Compound, Space group, System, Functional, Remark, Result, observed
orthorhombic Ga3PAsSb, No. 44, -, MS2, -, calculated maximum gap around the Fermi energy 0.675 eV; calculated HOMO-LUMO gap 0.675 eV, -
scheelite-type CaZnF4, -, -, HSE06, -, calculated maximum gap around the Fermi energy 7.450 eV; calculated HOMO-LUMO gap 7.450 eV, -
rhombohedral Al2CS, No. 160, -, HSE06, -, calculated maximum gap around the Fermi energy 1.698 eV; calculated HOMO-LUMO gap 1.698 eV, -
HfTi3O8, C222, "neutral Xe interstitial, 36-atom cell", PBEsol, -, calculated maximum gap around the Fermi energy 2.365 eV; calculated HOMO-LUMO gap 2.365 eV, -
C, -, "P_{C} in a sheet, sublattice concentration 1/32", HSE06, doubtful, calculated maximum gap around the Fermi energy 1.083 eV, -
RbPb2PBr2, P-6m2, "Se substituting for Br, 25% Se", PBE, -, calculated maximum gap around the Fermi energy 0.311 eV; calculated HOMO-LUMO gap 0.000 eV, -
W3MoS8, Pmm2, -, HSE06, -, calculated maximum gap around the Fermi energy 1.405 eV; calculated HOMO-LUMO gap 1.405 eV, "Mo0.25W0.75S2 (alloy, P63/mmc): optical gap = 1.9 eV (1 layer, reflectance contrast at room temperature)"
monoclinic ordered GeS0.2Te0.8, No. 8, -, WC, -, calculated maximum gap around the Fermi energy 0.554 eV; calculated HOMO-LUMO gap 0.554 eV, -
HfZr2TiO8, P2, "F substituting for O (site 2 of 4), 1 in 32", r2SCAN, -, calculated maximum gap around the Fermi energy 3.342 eV; calculated HOMO-LUMO gap 0.000 eV, -
trigonal Ga3PAs2, No. 156, "neutral P_{As} (site 1 of 2), -0.75% biaxial strain in the (0001) plane (cubic {111}), 24-atom supercell", HSE06@PBE, -, calculated maximum gap around the Fermi energy 1.426 eV; calculated HOMO-LUMO gap 1.426 eV, -
GeTiO3, -, "Sb_{Ge} in a sheet, 25% Sb doping", HSE06, -, calculated maximum gap around the Fermi energy 1.615 eV; calculated HOMO-LUMO gap 0.996 eV; net spin magnetisation per cell 1 Bohr magnetons; max. atomic spin moment m_s 0.432 Bohr magnetons, -
monoclinic ordered Sn0.25Si0.75O2, No. 12, "neutral Va_{Si} (site 2 of 2), 48 atoms per supercell", rVV10, "doubtful: the moment doesn't fit the electron count, so bands are partly filled on this k-mesh", calculated maximum gap around the Fermi energy 3.297 eV; calculated HOMO-LUMO gap 0.000 eV, -
rhombohedral ordered Ge0.25Si0.75, No. 160, -, HSE06@PBE, -, calculated maximum gap around the Fermi energy 1.113 eV; calculated HOMO-LUMO gap 1.113 eV, -
orthorhombic InBF4, No. 62, -, r2SCAN, -, calculated maximum gap around the Fermi energy 4.614 eV; calculated HOMO-LUMO gap 4.614 eV, -
cubic BaZrO3, -, "N_{O}, 8.33% N doping", PBEsol, -, calculated maximum gap around the Fermi energy 2.359 eV; calculated HOMO-LUMO gap 0.000 eV, "undoped BaZrO3 (Pm-3m): band gap = 5.1 eV (powder, UV-vis diffuse reflectance)"
HfZrO4, Pmmn, "neutral Hf-on-Zr antisite, 48-atom cell", r2SCAN, -, calculated maximum gap around the Fermi energy 4.820 eV; calculated HOMO-LUMO gap 4.820 eV, -
GeSSe, -, 2D sheet, HSE03, -, calculated maximum gap around the Fermi energy 0.579 eV; calculated HOMO-LUMO gap 0.579 eV, -
trigonal MoSSe, No. 164, "P_{Se}, sublattice concentration 1/8", GFN1-xTB (tight binding), doubtful: it relaxed to a cell whose proportions differ from the given one's by over 8%, calculated maximum gap around the Fermi energy 0.723 eV; calculated HOMO-LUMO gap 0.000 eV, "MoSSe (P3m1): band gap = 1.96 eV (film, 1 layer, 13 K, scanning tunnelling spectroscopy)"
monoclinic NaCuO2, No. 12, -, LDA, -, calculated maximum gap around the Fermi energy 1.779 eV; calculated HOMO-LUMO gap 0.377 eV, -
hexagonal Ge2Sb2Te5, -, -, rVV10, -, calculated maximum gap around the Fermi energy 0.353 eV; calculated HOMO-LUMO gap 0.353 eV, optical gap = 0.5 eV (hexagonal)
trigonal WMo3SeTe7, No. 156, -, PBEsol, -, calculated maximum gap around the Fermi energy 0.484 eV; calculated HOMO-LUMO gap 0.484 eV, -
trigonal ZrPCl, No. 156, "Se_{Cl}, doped at 1 in 9, biaxially strained by +0.8% in the (0001) plane", LDA, -, calculated maximum gap around the Fermi energy 1.236 eV; calculated HOMO-LUMO gap 0.000 eV, -
trigonal Mg3H4O5, No. 164, "neutral Va_{H} (site 1 of 2), 48 atoms per supercell", HSE06, -, calculated maximum gap around the Fermi energy 3.769 eV; calculated HOMO-LUMO gap 1.688 eV; net spin magnetisation per cell 1 Bohr magnetons; max. atomic spin moment m_s 0.666 Bohr magnetons, -
monoclinic Li2MnFeV2O8, No. 12, -, HSEsol, -, calculated maximum gap around the Fermi energy 2.000 eV; calculated HOMO-LUMO gap 2.000 eV; max. atomic spin moment m_s 4.045 Bohr magnetons, -